Relaxed structures from a DFT study of Fe on Ge's site in GeSe (Pnma)

They can include metastable forms and reference structures, such as a clean host or a free molecule. Learned potentials proposed many of the starting structures, and made any amorphous part.

A periodic cell (FeGe23Se24, net moment 4 μB), relaxed in r2SCAN+rVV10 with forces of up to 0.12 eV/Å left:
48
Lattice="0 -3.7969 -9.0978 0 -11.3908 0 -10.9665 0 -4.5489" pbc="T T T"
Ge -9.665 -6.643 -13.087
Fe -10.072 -14.215 -12.643
Se -9.391 -12.205 -11.393
Se -9.267 -8.513 -11.422
Se -9.376 -4.821 -11.378
Ge -6.902 -12.289 -10.902
Ge -6.881 -4.673 -10.916
Ge -6.768 -8.479 -10.837
Ge -1.276 -8.567 -9.584
Se -7.099 -10.396 -9.175
Se -7.048 -6.579 -9.156
Se -7.13 -2.803 -9.215
Se -3.707 -12.412 -9.053
Se -3.642 -4.786 -9.059
Se -3.766 -8.588 -9.038
Ge -9.579 -10.392 -8.657
Ge -9.535 -6.61 -8.674
Ge -9.588 -2.838 -8.66
Ge -4.142 -10.511 -7.381
Ge -4.126 -6.687 -7.386
Ge -4.054 -2.921 -7.406
Se -9.326 -12.326 -7.003
Se -9.278 -4.72 -6.969
Se -9.34 -8.496 -6.941
Se -1.53 -2.871 -6.764
Se -1.672 -10.453 -6.728
Se -1.659 -6.681 -6.742
Ge -6.843 -4.686 -6.284
Ge -6.936 -12.192 -6.192
Ge -6.935 -8.581 -6.199
Ge -1.285 -12.326 -5.056
Ge -1.25 -4.809 -5.06
Ge -1.367 -8.564 -5.031
Se -7.701 -10.412 -4.58
Se -7.181 -6.593 -4.61
Se -7.209 -2.787 -4.613
Se -3.788 -12.418 -4.538
Se -3.859 -8.585 -4.504
Se -3.723 -4.776 -4.459
Ge -9.646 -6.589 -4.003
Ge -4.163 -10.522 -2.851
Ge -4.134 -6.701 -2.804
Ge -4.074 -2.883 -2.79
Se -1.672 -10.462 -2.306
Se -1.636 -6.683 -2.174
Se -1.569 -2.862 -2.184
Ge -1.249 -8.624 -0.586
Ge -1.184 -0.902 -0.605

A periodic cell (FeGe23Se24, charge +2, net moment 4 μB), relaxed in r2SCAN+rVV10 with forces of up to 0.10 eV/Å left:
48
Lattice="0 -3.7969 -9.0978 0 -11.3908 0 -10.9665 0 -4.5489" pbc="T T T"
Ge -9.767 -10.405 -13.042
Ge -9.805 -6.684 -13.019
Fe -10.107 -14.258 -12.561
Se -9.392 -12.269 -11.353
Se -9.279 -8.542 -11.376
Se -9.389 -4.824 -11.324
Ge -6.873 -12.297 -10.953
Ge -6.873 -4.626 -10.967
Ge -6.751 -8.474 -10.925
Se -6.983 -6.542 -9.251
Se -7.042 -10.387 -9.244
Se -7.081 -2.784 -9.245
Se -3.669 -12.404 -9.064
Se -3.63 -4.79 -9.071
Se -3.724 -8.592 -9.042
Ge -9.507 -10.398 -8.709
Ge -9.449 -6.603 -8.719
Ge -9.545 -2.829 -8.654
Ge -4.137 -10.515 -7.405
Ge -4.127 -6.692 -7.408
Ge -4.06 -2.918 -7.428
Se -9.279 -12.298 -7.035
Se -9.281 -8.491 -7.025
Se -9.247 -4.728 -7.009
Se -1.685 -10.439 -6.705
Se -1.679 -6.662 -6.712
Se -1.558 -2.855 -6.741
Ge -6.821 -4.702 -6.218
Ge -6.909 -12.222 -6.129
Ge -6.902 -8.598 -6.135
Ge -1.323 -12.305 -5.033
Ge -1.378 -8.547 -5.008
Ge -1.305 -4.776 -5.027
Se -7.736 -10.43 -4.551
Se -7.286 -6.615 -4.584
Se -7.32 -2.802 -4.583
Se -3.81 -12.414 -4.521
Se -3.86 -8.579 -4.489
Se -3.76 -4.773 -4.446
Ge -4.162 -10.516 -2.842
Ge -4.122 -6.702 -2.78
Ge -4.076 -2.876 -2.776
Se -1.676 -10.465 -2.325
Se -1.629 -6.675 -2.19
Se -1.57 -2.849 -2.197
Ge -1.222 -8.625 -0.626
Ge -1.188 -0.892 -0.626
Ge -1.25 -4.766 -0.523

A periodic cell (FeGe23Se24, charge -2, net moment 4 μB), relaxed in r2SCAN+rVV10:
48
Lattice="0 -3.7969 -9.0978 0 -11.3908 0 -10.9665 0 -4.5489" pbc="T T T"
Ge -9.843 -6.609 -13.092
Se -9.396 -12.321 -11.479
Se -9.477 -4.718 -11.461
Se -9.469 -8.527 -11.426
Ge -6.934 -12.329 -10.869
Ge -6.941 -8.474 -10.923
Ge -7.012 -4.69 -10.841
Se -7.173 -10.393 -9.211
Se -7.241 -6.621 -9.163
Se -7.358 -2.802 -9.16
Se -3.584 -12.415 -9.1
Se -3.87 -8.583 -9.12
Se -3.604 -4.724 -9.086
Ge -9.669 -10.444 -8.782
Ge -9.739 -6.638 -8.654
Ge -9.849 -2.85 -8.557
Ge -4.203 -10.575 -7.552
Ge -4.2 -6.596 -7.509
Ge -4.221 -2.875 -7.505
Se -9.25 -12.262 -7.026
Se -9.281 -8.602 -7.046
Se -9.404 -4.753 -6.906
Se -1.824 -10.455 -6.707
Se -1.804 -6.671 -6.711
Se -1.811 -2.879 -6.658
Ge -6.893 -4.669 -6.28
Ge -6.236 -12.291 -5.95
Ge -6.141 -8.506 -5.908
Ge -1.518 -12.382 -5.06
Ge -1.552 -8.541 -5.043
Ge -1.567 -4.75 -4.813
Se -7.182 -10.408 -4.568
Se -7.196 -6.569 -4.572
Se -4.071 -4.805 -4.572
Se -7.285 -2.816 -4.581
Se -4.005 -12.347 -4.352
Se -4.014 -8.625 -4.31
Fe -9.571 -10.414 -3.97
Ge -9.703 -6.651 -4.03
Ge -4.23 -2.99 -2.777
Ge -4.23 -6.618 -2.721
Ge -4.133 -10.549 -2.363
Se -1.526 -10.486 -2.449
Se -1.768 -2.912 -2.377
Se -1.778 -6.676 -2.324
Ge -0.268 -8.967 -0.854
Ge -0.19 -0.489 -0.82
Ge -1.406 -4.769 -0.738

A periodic cell (FeGe23Se24, charge -4, net moment 2 μB), relaxed in r2SCAN+rVV10 with forces of up to 0.12 eV/Å left:
48
Lattice="0 -3.7969 -9.0978 0 -11.3908 0 -10.9665 0 -4.5489" pbc="T T T"
Ge -9.864 -10.487 -13.068
Ge -9.734 -6.634 -13.052
Fe -9.567 -14.311 -13.002
Se -9.401 -12.35 -11.44
Se -9.366 -4.757 -11.412
Se -9.407 -8.505 -11.329
Ge -6.901 -12.305 -10.905
Ge -6.9 -8.475 -10.859
Ge -6.888 -4.673 -10.845
Se -7.148 -10.408 -9.182
Se -7.266 -2.778 -9.178
Se -3.647 -12.43 -9.102
Se -3.892 -8.592 -9.117
Se -7.141 -6.571 -9.147
Se -3.71 -4.766 -9.03
Ge -9.645 -6.579 -8.757
Ge -9.663 -10.446 -8.733
Ge -9.76 -2.755 -8.6
Ge -4.194 -10.602 -7.544
Ge -4.274 -2.885 -7.486
Ge -4.188 -6.62 -7.432
Se -9.29 -8.513 -7.08
Se -9.214 -12.268 -6.972
Se -9.399 -4.696 -6.959
Se -1.775 -10.472 -6.726
Se -1.765 -6.687 -6.682
Se -1.846 -2.904 -6.632
Ge -6.809 -8.479 -6.31
Ge -6.92 -4.669 -6.29
Ge -6.256 -12.195 -5.999
Ge -1.483 -12.396 -5.061
Ge -1.466 -8.568 -5.019
Ge -1.588 -4.762 -4.761
Se -7.357 -6.616 -4.662
Se -7.268 -10.323 -4.639
Se -4.097 -4.852 -4.609
Se -7.213 -2.819 -4.579
Se -4.013 -12.334 -4.438
Se -3.926 -8.644 -4.4
Ge -4.281 -2.983 -2.858
Ge -4.189 -6.711 -2.774
Ge -3.999 -10.453 -2.536
Se -1.477 -10.426 -2.357
Se -1.834 -2.892 -2.44
Se -1.76 -6.676 -2.333
Ge -1.449 -4.745 -0.795
Ge -0.225 -0.504 -0.659
Ge -0.165 -9.115 -0.383

A periodic cell (FeGe23Se24, charge -3, net moment 3 μB), relaxed in r2SCAN+rVV10 with forces of up to 0.10 eV/Å left:
48
Lattice="0 -3.7969 -9.0978 0 -11.3908 0 -10.9665 0 -4.5489" pbc="T T T"
Ge -9.796 -6.642 -13.122
Se -9.389 -12.323 -11.524
Se -9.483 -4.744 -11.512
Se -9.466 -8.544 -11.418
Ge -6.953 -12.31 -10.873
Ge -6.956 -8.493 -10.887
Ge -7.032 -4.711 -10.865
Se -7.193 -10.398 -9.177
Se -7.251 -6.621 -9.154
Se -7.361 -2.806 -9.183
Se -3.613 -12.396 -9.095
Se -3.897 -8.572 -9.124
Se -3.658 -4.726 -9.08
Ge -9.69 -10.456 -8.701
Ge -9.748 -6.66 -8.641
Ge -9.836 -2.82 -8.545
Ge -4.202 -10.555 -7.543
Ge -4.2 -6.59 -7.487
Ge -4.227 -2.864 -7.502
Se -9.241 -12.27 -6.95
Se -9.303 -8.598 -6.996
Se -9.416 -4.746 -6.921
Se -1.817 -10.446 -6.703
Se -1.803 -6.668 -6.704
Se -1.81 -2.876 -6.664
Ge -6.896 -4.676 -6.304
Ge -6.23 -12.277 -5.968
Ge -6.11 -8.52 -5.938
Ge -1.496 -12.376 -5.061
Ge -1.523 -8.535 -5.035
Ge -1.57 -4.747 -4.792
Se -7.181 -6.576 -4.604
Se -4.081 -4.792 -4.614
Se -7.24 -2.826 -4.591
Se -7.097 -10.398 -4.538
Se -3.993 -12.339 -4.381
Se -4.003 -8.607 -4.342
Ge -9.694 -6.648 -4.057
Fe -9.514 -10.427 -4.031
Ge -4.256 -6.597 -2.765
Ge -4.251 -2.98 -2.814
Ge -4.081 -10.521 -2.394
Se -1.545 -10.491 -2.432
Se -1.822 -6.667 -2.353
Se -1.805 -2.914 -2.4
Ge -1.434 -4.77 -0.768
Ge -0.266 -9.015 -0.731
Ge -0.19 -0.503 -0.689

A periodic cell (FeGe23Se24, charge +1, net moment 5 μB), relaxed in r2SCAN+rVV10 with forces of up to 0.14 eV/Å left:
48
Lattice="0 -3.7969 -9.0978 0 -11.3908 0 -10.9665 0 -4.5489" pbc="T T T"
Ge -9.737 -10.393 -13.085
Ge -9.768 -6.663 -13.066
Fe -10.12 -14.235 -12.558
Se -9.312 -8.527 -11.409
Se -9.429 -12.232 -11.34
Se -9.4 -4.818 -11.326
Ge -6.884 -4.651 -10.963
Ge -6.915 -12.292 -10.938
Ge -6.782 -8.477 -10.923
Ge -1.233 -8.563 -9.601
Se -7.063 -10.385 -9.226
Se -6.993 -6.569 -9.224
Se -7.084 -2.799 -9.243
Se -3.669 -12.396 -9.063
Se -3.61 -4.789 -9.082
Se -3.715 -8.592 -9.043
Ge -9.542 -10.391 -8.717
Ge -9.476 -6.608 -8.728
Ge -9.55 -2.842 -8.67
Ge -4.12 -10.506 -7.383
Ge -4.093 -6.682 -7.406
Ge -4.029 -2.921 -7.43
Se -9.306 -12.318 -7.038
Se -9.295 -8.491 -7.021
Se -9.244 -4.73 -7.004
Se -1.668 -10.443 -6.705
Se -1.658 -6.678 -6.701
Se -1.548 -2.868 -6.723
Ge -6.94 -8.578 -6.156
Ge -6.829 -4.695 -6.237
Ge -6.953 -12.211 -6.148
Ge -1.321 -12.309 -5.024
Ge -1.377 -8.562 -4.991
Ge -1.28 -4.8 -5.02
Se -7.804 -10.411 -4.563
Se -7.26 -6.601 -4.576
Se -7.298 -2.798 -4.583
Se -3.807 -12.422 -4.517
Se -3.865 -8.575 -4.494
Se -3.754 -4.782 -4.45
Ge -4.147 -10.517 -2.835
Ge -4.113 -6.7 -2.773
Ge -4.056 -2.892 -2.771
Se -1.647 -10.469 -2.324
Se -1.608 -6.678 -2.186
Se -1.539 -2.851 -2.198
Ge -1.227 -8.62 -0.611
Ge -1.154 -0.902 -0.626

A periodic cell (FeGe23Se24, charge -1, net moment 1 μB), relaxed in r2SCAN+rVV10:
48
Lattice="0 -3.7969 -9.0978 0 -11.3908 0 -10.9665 0 -4.5489" pbc="T T T"
Ge -9.772 -10.452 -13.057
Ge -9.8 -6.632 -13.011
Fe -10.436 -14.256 -12.635
Se -9.319 -8.55 -11.411
Se -9.53 -12.306 -11.347
Se -9.486 -4.81 -11.299
Ge -6.993 -12.353 -11.04
Ge -6.961 -4.669 -11.04
Ge -6.788 -8.509 -10.918
Se -7.079 -10.462 -9.277
Se -7.088 -2.817 -9.291
Se -7.033 -6.589 -9.246
Se -3.344 -12.392 -9.054
Se -3.655 -8.548 -9.045
Se -3.357 -4.713 -8.997
Ge -9.559 -10.413 -8.783
Ge -9.517 -6.59 -8.815
Ge -9.548 -2.86 -8.755
Ge -4.01 -10.525 -7.441
Ge -3.976 -6.63 -7.384
Ge -3.885 -2.84 -7.405
Se -9.343 -12.344 -7.108
Se -9.347 -8.502 -7.074
Se -9.306 -4.74 -7.044
Se -1.617 -10.398 -6.675
Se -1.605 -6.656 -6.591
Se -1.469 -2.878 -6.598
Ge -6.899 -4.708 -6.296
Ge -7.083 -12.131 -6.093
Ge -7.092 -8.71 -6.091
Ge -1.282 -12.28 -4.984
Ge -1.407 -8.544 -4.923
Ge -1.366 -4.85 -4.72
Se -7.311 -6.617 -4.617
Se -7.348 -2.814 -4.618
Se -3.78 -12.372 -4.518
Se -8.113 -10.453 -4.473
Se -3.904 -8.586 -4.482
Se -3.866 -4.731 -4.507
Ge -4.086 -10.499 -2.776
Ge -4.124 -6.672 -2.786
Ge -4.034 -2.851 -2.765
Se -1.56 -10.435 -2.374
Se -1.653 -6.662 -2.318
Se -1.553 -2.805 -2.258
Ge -1.215 -4.766 -0.7
Ge -0.837 -8.932 -0.459
Ge -0.889 -0.583 -0.5

A periodic cell (FeGe23Se24, charge -2), relaxed in r2SCAN+rVV10:
48
Lattice="0 -3.7969 -9.0978 0 -11.3908 0 -10.9665 0 -4.5489" pbc="T T T"
Ge -9.955 -10.384 -13.06
Ge -9.875 -6.606 -12.936
Fe -10.487 -14.33 -12.584
Se -9.617 -12.349 -11.398
Se -9.345 -8.541 -11.353
Se -9.452 -4.784 -11.245
Ge -7.063 -12.363 -11.098
Ge -6.921 -4.687 -11.018
Ge -6.813 -8.517 -10.922
Se -7.116 -10.489 -9.307
Se -7.096 -2.803 -9.306
Se -7.018 -6.603 -9.22
Se -3.242 -12.389 -9.066
Se -3.662 -8.547 -9.049
Se -3.303 -4.699 -9.013
Ge -9.516 -6.58 -8.879
Ge -9.593 -10.425 -8.778
Ge -9.558 -2.843 -8.777
Ge -4.012 -10.577 -7.484
Ge -3.948 -6.61 -7.395
Ge -3.877 -2.813 -7.442
Se -9.358 -12.355 -7.091
Se -9.364 -8.518 -7.091
Se -9.327 -4.736 -7.083
Se -1.636 -10.407 -6.649
Se -1.602 -6.659 -6.564
Se -1.473 -2.91 -6.557
Ge -6.948 -4.728 -6.267
Ge -7.116 -12.133 -6.052
Ge -7.136 -8.737 -6.056
Ge -1.296 -12.297 -4.944
Ge -1.43 -8.553 -4.905
Se -7.458 -6.64 -4.635
Ge -1.414 -4.858 -4.616
Se -3.933 -4.732 -4.557
Se -7.417 -2.829 -4.595
Se -3.811 -12.357 -4.516
Se -3.928 -8.605 -4.461
Se -8.182 -10.479 -4.432
Ge -4.159 -6.658 -2.806
Ge -4.061 -2.866 -2.801
Ge -4.018 -10.506 -2.721
Se -1.498 -10.394 -2.358
Se -1.712 -6.628 -2.372
Se -1.595 -2.817 -2.312
Ge -1.251 -4.761 -0.76
Ge -0.836 -0.399 -0.415
Ge -0.509 -8.9 -0.29

A periodic cell (FeGe23Se24, charge -3, net moment 1 μB), relaxed in r2SCAN+rVV10 with forces of up to 0.12 eV/Å left:
48
Lattice="0 -3.7969 -9.0978 0 -11.3908 0 -10.9665 0 -4.5489" pbc="T T T"
Ge -10.156 -10.401 -12.997
Ge -9.866 -6.606 -12.942
Fe -10.459 -14.346 -12.592
Se -9.553 -12.28 -11.352
Se -9.328 -8.477 -11.275
Se -9.391 -4.778 -11.256
Ge -7.023 -12.278 -11.119
Ge -6.863 -4.666 -11.006
Ge -6.804 -8.461 -10.914
Se -7.053 -10.43 -9.294
Se -7.063 -2.754 -9.327
Se -6.993 -6.556 -9.196
Se -3.198 -12.432 -9.097
Se -3.699 -8.6 -9.072
Ge -9.523 -6.569 -8.953
Se -3.275 -4.751 -9.05
Ge -9.547 -10.4 -8.867
Ge -9.53 -2.8 -8.822
Ge -3.955 -10.631 -7.509
Ge -3.849 -2.879 -7.471
Ge -3.951 -6.609 -7.429
Se -9.381 -8.501 -7.152
Se -9.34 -12.312 -7.136
Se -9.371 -4.683 -7.112
Se -1.594 -10.449 -6.628
Se -1.606 -6.719 -6.602
Se -1.459 -2.933 -6.57
Ge -7.007 -4.742 -6.302
Ge -7.092 -12.101 -6.075
Ge -7.16 -8.662 -6.087
Ge -1.317 -12.367 -4.898
Ge -1.447 -8.567 -4.874
Se -7.605 -6.607 -4.666
Se -3.984 -4.784 -4.664
Se -3.852 -12.381 -4.554
Ge -1.44 -4.876 -4.637
Se -7.424 -2.796 -4.644
Se -8.135 -10.44 -4.464
Se -3.948 -8.668 -4.48
Ge -4.209 -6.691 -2.892
Ge -4.124 -2.92 -2.895
Ge -3.952 -10.567 -2.687
Se -1.662 -2.901 -2.455
Se -1.456 -10.435 -2.389
Se -1.772 -6.686 -2.399
Ge -1.321 -4.79 -0.828
Ge -0.644 -0.533 -0.466
Ge -0.497 -8.951 -0.275

A periodic cell (FeGe23Se24, charge -4), relaxed in r2SCAN+rVV10 with forces of up to 0.10 eV/Å left:
48
Lattice="0 -3.7969 -9.0978 0 -11.3908 0 -10.9665 0 -4.5489" pbc="T T T"
Ge -10.134 -10.354 -12.998
Ge -9.857 -6.736 -13.008
Fe -10.44 -14.258 -12.56
Se -9.493 -12.263 -11.34
Se -9.416 -4.796 -11.324
Se -9.231 -8.495 -11.157
Ge -6.977 -12.272 -11.066
Ge -6.898 -4.651 -11.012
Ge -6.716 -8.463 -10.818
Se -7.094 -2.761 -9.301
Se -6.983 -10.45 -9.22
Se -6.971 -6.509 -9.156
Se -3.163 -12.402 -9.084
Se -3.742 -8.593 -9.04
Ge -9.509 -6.569 -8.998
Se -3.129 -4.757 -9.019
Ge -9.504 -10.37 -8.932
Ge -9.564 -2.797 -8.797
Ge -3.937 -10.626 -7.469
Ge -3.772 -2.884 -7.472
Ge -3.917 -6.563 -7.399
Se -9.397 -8.484 -7.175
Se -9.379 -12.278 -7.124
Se -9.392 -4.673 -7.083
Se -1.571 -10.438 -6.599
Se -1.585 -6.737 -6.571
Se -1.401 -2.876 -6.553
Ge -7.019 -4.728 -6.324
Ge -7.137 -12.078 -6.07
Ge -7.186 -8.662 -6.108
Ge -1.304 -12.332 -4.854
Ge -1.472 -8.586 -4.8
Se -7.595 -6.593 -4.676
Se -3.998 -4.753 -4.729
Ge -1.445 -4.866 -4.631
Se -7.421 -2.787 -4.644
Se -3.837 -12.349 -4.523
Se -8.159 -10.406 -4.452
Se -3.98 -8.674 -4.497
Ge -4.275 -6.666 -2.966
Ge -4.143 -2.912 -2.925
Ge -3.891 -10.543 -2.606
Se -1.708 -2.925 -2.46
Se -1.852 -6.695 -2.423
Se -1.44 -10.444 -2.312
Ge -1.383 -4.814 -0.837
Ge -0.347 -0.647 -0.264
Ge -0.46 -8.922 -0.225

A periodic cell (FeGe23Se24, charge +1, net moment 5 μB), relaxed in HSE06:
48
Lattice="0 -3.7969 -9.0978 0 -11.3908 0 -10.9665 0 -4.5489" pbc="T T T"
Ge -9.744 -10.401 -13.034
Ge -9.769 -6.65 -13.026
Fe -10.118 -14.216 -12.608
Se -9.275 -8.518 -11.387
Se -9.384 -12.205 -11.33
Se -9.378 -4.84 -11.324
Ge -6.89 -4.662 -10.957
Ge -6.899 -12.26 -10.932
Ge -6.776 -8.469 -10.881
Ge -1.261 -8.566 -9.605
Se -7.125 -2.782 -9.26
Se -7.073 -10.368 -9.2
Se -7.015 -6.566 -9.202
Se -3.68 -12.4 -9.058
Se -3.629 -4.801 -9.077
Se -3.728 -8.595 -9.038
Ge -9.541 -10.387 -8.701
Ge -9.482 -6.606 -8.707
Ge -9.563 -2.834 -8.667
Ge -4.115 -10.511 -7.383
Ge -4.097 -6.69 -7.396
Ge -4.039 -2.925 -7.429
Se -9.313 -12.307 -7.039
Se -9.309 -8.487 -7.002
Se -9.261 -4.719 -7.008
Se -1.66 -10.453 -6.715
Se -1.646 -6.684 -6.724
Se -1.552 -2.867 -6.729
Ge -6.936 -12.216 -6.164
Ge -6.93 -8.582 -6.161
Ge -6.844 -4.7 -6.236
Ge -1.298 -12.316 -5.028
Ge -1.354 -8.566 -5.018
Ge -1.252 -4.809 -5.044
Se -7.722 -10.418 -4.572
Se -7.289 -6.599 -4.593
Se -7.319 -2.798 -4.603
Se -3.782 -12.421 -4.521
Se -3.828 -8.585 -4.498
Se -3.715 -4.789 -4.461
Ge -4.147 -10.52 -2.848
Ge -4.106 -6.705 -2.796
Ge -4.057 -2.898 -2.791
Se -1.673 -10.464 -2.315
Se -1.628 -6.682 -2.184
Se -1.571 -2.863 -2.201
Ge -1.253 -8.615 -0.61
Ge -1.198 -0.915 -0.63

A periodic cell (FeGe23Se24, net moment 4 μB), relaxed in HSE06:
48
Lattice="0 -3.7969 -9.0978 0 -11.3908 0 -10.9665 0 -4.5489" pbc="T T T"
Ge -9.645 -10.381 -13.091
Ge -9.67 -6.647 -13.077
Fe -10.05 -14.204 -12.637
Se -9.391 -12.169 -11.356
Se -9.269 -8.511 -11.42
Se -9.38 -4.847 -11.349
Ge -6.917 -12.274 -10.886
Ge -6.893 -4.685 -10.909
Ge -6.781 -8.48 -10.828
Ge -1.284 -8.573 -9.583
Se -7.108 -10.386 -9.157
Se -7.158 -2.801 -9.219
Se -3.715 -12.405 -9.062
Se -7.049 -6.583 -9.149
Se -3.654 -4.799 -9.078
Se -3.766 -8.59 -9.046
Ge -9.584 -10.384 -8.653
Ge -9.531 -6.613 -8.674
Ge -9.606 -2.838 -8.653
Ge -4.128 -10.511 -7.381
Ge -4.112 -6.688 -7.39
Ge -4.033 -2.927 -7.415
Se -9.33 -12.328 -7.002
Se -9.273 -4.72 -6.971
Se -9.332 -8.488 -6.944
Se -1.663 -10.451 -6.739
Se -1.653 -6.689 -6.749
Se -1.534 -2.869 -6.747
Ge -6.851 -4.684 -6.272
Ge -6.949 -12.197 -6.193
Ge -6.941 -8.569 -6.195
Ge -1.27 -12.314 -5.061
Ge -1.23 -4.82 -5.07
Ge -1.355 -8.567 -5.042
Se -7.681 -10.407 -4.583
Se -7.193 -6.591 -4.597
Se -7.229 -2.787 -4.605
Se -3.762 -12.415 -4.54
Se -3.835 -8.589 -4.513
Se -3.708 -4.785 -4.473
Ge -4.147 -10.524 -2.86
Ge -4.126 -6.702 -2.819
Ge -4.057 -2.892 -2.81
Se -1.67 -10.463 -2.306
Se -1.642 -6.68 -2.179
Se -1.571 -2.875 -2.191
Ge -1.278 -8.608 -0.6
Ge -1.215 -0.924 -0.621

A periodic cell (FeGe23Se24, charge -2, net moment 4 μB), relaxed in HSE06:
48
Lattice="0 -3.7969 -9.0978 0 -11.3908 0 -10.9665 0 -4.5489" pbc="T T T"
Ge -9.826 -6.625 -13.092
Fe -9.538 -14.216 -13.045
Se -9.37 -12.282 -11.465
Se -9.445 -8.518 -11.416
Se -9.469 -4.752 -11.431
Ge -6.927 -8.466 -10.9
Ge -6.92 -12.303 -10.844
Ge -7.009 -4.699 -10.813
Se -7.178 -10.375 -9.196
Se -7.371 -2.795 -9.16
Se -3.603 -12.421 -9.11
Se -3.866 -8.586 -9.135
Se -7.244 -6.622 -9.143
Se -3.631 -4.73 -9.086
Ge -9.675 -10.426 -8.772
Ge -9.741 -6.643 -8.631
Ge -9.85 -2.839 -8.542
Ge -4.202 -10.573 -7.57
Ge -4.192 -6.599 -7.518
Ge -4.226 -2.877 -7.514
Se -9.257 -12.251 -7.018
Se -9.284 -8.601 -7.02
Se -9.398 -4.749 -6.896
Se -1.841 -10.453 -6.704
Se -1.806 -6.684 -6.707
Se -1.825 -2.889 -6.656
Ge -6.888 -4.664 -6.274
Ge -6.249 -12.299 -5.939
Ge -6.156 -8.499 -5.883
Ge -1.517 -12.389 -5.073
Ge -1.541 -8.546 -5.049
Ge -1.57 -4.766 -4.832
Se -4.068 -4.82 -4.596
Se -7.273 -2.818 -4.563
Se -7.102 -10.407 -4.52
Se -7.184 -6.554 -4.548
Se -3.998 -12.362 -4.362
Se -4.003 -8.625 -4.317
Ge -9.685 -6.624 -4.029
Ge -4.227 -3.008 -2.799
Ge -4.239 -6.614 -2.737
Se -1.525 -10.489 -2.465
Ge -4.14 -10.554 -2.408
Se -1.799 -6.665 -2.356
Se -1.779 -2.929 -2.412
Ge -0.328 -8.962 -0.892
Ge -0.239 -0.491 -0.864
Ge -1.413 -4.772 -0.773

A periodic cell (FeGe23Se24, charge -3, net moment 3 μB), relaxed in HSE06:
48
Lattice="0 -3.7969 -9.0978 0 -11.3908 0 -10.9665 0 -4.5489" pbc="T T T"
Ge -9.781 -6.651 -13.11
Se -9.38 -12.282 -11.519
Se -9.475 -4.768 -11.505
Se -9.444 -8.532 -11.406
Ge -6.96 -12.294 -10.863
Ge -6.944 -8.481 -10.869
Ge -7.039 -4.715 -10.85
Se -7.205 -10.387 -9.176
Se -7.379 -2.803 -9.19
Se -3.623 -12.408 -9.096
Se -3.89 -8.578 -9.133
Se -7.262 -6.617 -9.141
Se -3.677 -4.735 -9.073
Ge -9.701 -10.438 -8.692
Ge -9.751 -6.665 -8.612
Ge -9.837 -2.812 -8.527
Ge -4.201 -10.56 -7.559
Ge -4.194 -6.591 -7.494
Ge -4.235 -2.872 -7.504
Se -9.247 -12.262 -6.952
Se -9.292 -8.598 -6.974
Se -9.403 -4.744 -6.909
Se -1.839 -10.448 -6.69
Se -1.808 -6.68 -6.698
Se -1.831 -2.883 -6.664
Ge -6.887 -4.673 -6.298
Ge -6.252 -12.279 -5.953
Ge -6.13 -8.521 -5.913
Ge -1.496 -12.39 -5.065
Ge -1.518 -8.539 -5.034
Ge -1.575 -4.755 -4.816
Se -7.163 -6.562 -4.583
Se -4.079 -4.809 -4.635
Se -7.232 -2.834 -4.575
Se -7.03 -10.398 -4.501
Se -3.984 -12.353 -4.393
Se -3.992 -8.608 -4.344
Fe -9.489 -10.42 -4.029
Ge -9.669 -6.626 -4.043
Ge -4.265 -6.598 -2.779
Ge -4.246 -2.993 -2.838
Se -1.539 -10.496 -2.458
Ge -4.077 -10.531 -2.439
Se -1.84 -6.662 -2.376
Se -1.81 -2.926 -2.424
Ge -0.294 -9.004 -0.762
Ge -1.439 -4.775 -0.796
Ge -0.211 -0.481 -0.717

A periodic cell (FeGe23Se24, charge -4, net moment 2 μB), relaxed in HSE06 with forces of up to 0.12 eV/Å left:
48
Lattice="0 -3.7969 -9.0978 0 -11.3908 0 -10.9665 0 -4.5489" pbc="T T T"
Ge -9.822 -10.517 -13.136
Fe -9.57 -14.221 -12.978
Ge -9.733 -6.658 -13.032
Se -9.378 -12.27 -11.406
Se -9.38 -4.773 -11.401
Se -9.381 -8.488 -11.306
Ge -6.895 -12.279 -10.872
Ge -6.892 -8.46 -10.842
Ge -6.925 -4.69 -10.836
Se -7.142 -10.382 -9.167
Se -7.291 -2.781 -9.178
Se -3.714 -12.433 -9.131
Se -3.868 -8.596 -9.132
Se -7.143 -6.566 -9.118
Se -3.678 -4.772 -9.026
Ge -9.664 -10.395 -8.746
Ge -9.628 -6.631 -8.743
Ge -9.757 -2.783 -8.582
Ge -4.2 -10.594 -7.553
Ge -4.251 -2.89 -7.496
Ge -4.183 -6.626 -7.448
Se -9.214 -12.25 -7.006
Se -9.312 -8.537 -7.01
Se -9.373 -4.71 -6.942
Se -1.791 -10.48 -6.725
Se -1.771 -6.692 -6.675
Se -1.826 -2.896 -6.665
Ge -6.824 -8.501 -6.284
Ge -6.912 -4.679 -6.281
Ge -6.355 -12.238 -6.013
Ge -1.498 -12.396 -5.061
Ge -1.464 -8.575 -5.019
Ge -1.581 -4.765 -4.79
Se -7.194 -10.349 -4.598
Se -7.322 -6.621 -4.636
Se -4.077 -4.857 -4.611
Se -7.218 -2.81 -4.558
Se -4.001 -12.357 -4.458
Se -3.915 -8.654 -4.397
Ge -4.261 -2.985 -2.865
Ge -4.171 -6.718 -2.774
Ge -3.976 -10.489 -2.576
Se -1.825 -2.898 -2.453
Se -1.442 -10.424 -2.405
Se -1.745 -6.663 -2.367
Ge -1.433 -4.745 -0.81
Ge -0.203 -0.474 -0.726
Ge -0.418 -9.062 -0.34
